Simulation summary

crystal, space group, case, functional, remark, result, experiment
ordered InTe₀.₂₅Se₀.₅S₀.₂₅, "P3m1, #156", -, PBEsol+D3(BJ), doubtful: it includes the strain energy of another functional's geometry, formation energy -0.41 eV/atom, -
C₁₀H₈I₂N₂Pt, "C2/c, #15", under 2 GPa, HSE06+D3(BJ), doubtful, electron effective mass m* 2.36 m0, -
NiCo₅Se₈, "F-43m, #216", -, DFT-r2SCAN, -, electronic density of states near the Fermi level (within about 0.4 eV) 0.613 states/eV per atom, -
SrTiPb2O6, P4mm, -, DFT-r2SCAN, -, theoretical energy band gap 1.02 eV, -
C₄H₁₀O, "P1, #1", under 1.5 GPa, rVV10, without LO-TO splitting, highest phonon wavenumber at q = 0 (without LO–TO splitting) 3239 cm^-1, -
Ga₄Al₂As₃Bi₃, "P3m1, #156", shear strain of +5.4% between the [11-20] and [0001] directions, DFT-r2SCAN, -, E_strained − E_unstrained 6.983 meV atom⁻¹; σ_shear 1.521 GPa, -
Al₄RhRu, "Cmmm, #65", -, DFT-PBEsol, -, formation energy -0.69 eV/atom, -
Mn₃B₄, "Immm, #71", (100) in-plane biaxial strain of -0.8%, MACE-MPA-0 (machine-learned potential), -, E_strained − E_unstrained 1.865 meV atom⁻¹; average in-plane stress (tensile positive) -4.989 GPa, -
BiAg₃Rb₂KSb, "R3m, #160", -, PET-OMat-S (machine-learned potential), -, incompressibility 15 GPa, -
Mo₂PrSi₂C, "P4/mmm, #123", (001) in-plane biaxial strain of -2.25%, DFT-HSE06, 4f levels left out, theoretical energy band gap 0.00 eV, -
ordered TiI₂.₅Br₀.₅, "Amm2, #38", "biaxially strained by +3% in the (001) plane, cell otherwise fixed", DFT (LDA), -, electronic density of states near the Fermi level (within about 0.2 eV) 1.199 states/eV per atom; E_strained − E_unstrained 11.77 meV atom⁻¹; average in-plane stress (tensile positive) 1.668 GPa, -
Ga₂PdBr₄Cl₂, "I4/mmm, #139", -, DFT-PBEsol, -, V/N 25.4 Å3/atom, -
PdPtCo₆, "P4/mmm, #123", uniaxially strained by +2.4% along [110], r²SCAN-L, -, magnetic moment per atom 1.42 μB per atom, -
Sc₅RbTe₈, "C2/m, #12", uniaxially strained by -1% along [100], SOGGA11, -, theoretical energy band gap 0.46 eV, -
ilmenite-type MgSiO₃, -, uniaxially strained by -1.5% along [1-100], DFT-r2SCAN, -, electron effective mass m* 0.41 m0, -
AlOsRuZr, "F-43m, #216", -, MACE-MPA-0 (machine-learned potential), -, incompressibility 214 GPa, -
NbRbCsCl₄Br₂, "I-4m2, #119", uniaxially strained by -3% along [001], DFT-PBEsol, -, V/N 29.6 Å3/atom, -
CrNaSe₂, "P-3m1, #164", under 1.5 GPa, r²SCAN+SOC, -, theoretical energy band gap 0.93 eV, -
SnCdBeO₄, "P-42c, #112", -, DFT-PBEsol, -, electron effective mass m* 0.24 m0, -
δ-SnAu, "P6₃/mmc, #194", (0001) in-plane biaxial strain of +1%, DFT-r2SCAN, -, electronic density of states near the Fermi level (within about 0.2 eV) 0.320 states/eV per atom; mean Fermi velocity ⟨vF⟩ 12.00 10⁵ m/s; E_strained − E_unstrained 2.219 meV atom⁻¹; average in-plane stress (tensile positive) 1.527 GPa, -
cubic LaCoO3, Pm-3m, -, BLYP, -, V/N 11.8 Å3/atom, volume = 11.15 Å³/atom (diffraction)
Ni3In, P63/mmc, at 8 GPa, DFT-r2SCAN, -, change in cell volume -4.176 %, -
MoHfSr₂O₆, "Fm-3m, #225", lattice fixed to that of Ba₂HfMoO₆, AM05, -, spin polarization ratio near the Fermi energy 49.61 %; maximum local spin moment 0.717 μB, -
Au₂Mg₂Ca₃P₄, "P-3m1, #164", shear strain of +3.6% between the [0001] and [1-100] directions, DFT-r2SCAN, -, theoretical energy band gap 0.00 eV, -
BiSn₄Ga₂As, "Aem2, #39", -, DFT-r2SCAN, -, electronic density of states near the Fermi level (within about 0.4 eV) 0.121 states/eV per atom; G_Hill 22.96 GPa; Young's modulus E in the Hill approximation 58.87 GPa; maximum phonon frequency at Γ (simulation cell) 228.1 cm^-1; E − E(I-4 ordering) 11.10 meV atom⁻¹; Hill-averaged Poisson ratio 0.282, -
C7H9NO6S, P-1, at 0.5 GPa, HSE06+D3(BJ), -, theoretical min. direct gap 4.351 eV, -
RbLiMoO4, P63, -, DFT-r2SCAN, doubtful: the cell is unstable against strain in DFT, C44 10.88 GPa; Hill-averaged Poisson ratio 0.310; longitudinal wave velocity of the polycrystalline aggregate 3.610 km s⁻¹; transverse wave speed cT in a polycrystalline solid 1.893 km s⁻¹; ΘD (elastic) 240.7 K, -
C₃H₆N₆O₅, "P2₁/c, #14", under 6 GPa, TM, -, electron effective mass m* 4.74 m0, -
KAgCl3, R-3c, started as R-3c, vdW-DF-C09, -, electronic density of states near the Fermi level (within about 0.2 eV) 0.300 states/eV per atom, -
Pt₃PdLa₄Si₄, "C2, #5", -, DFT-PBEsol, -, electronic density of states near the Fermi level (within about 0.4 eV) 0.675 states/eV per atom, -
Pb₃S₂Br₂, "C2/m, #12", -, DFT-PBEsol, -, incompressibility 17 GPa, -
Bi₂RuKO₆, "R3, #146", (0001) in-plane biaxial strain of -3.6%, DFT-r2SCAN, -, theoretical energy band gap 0.00 eV, -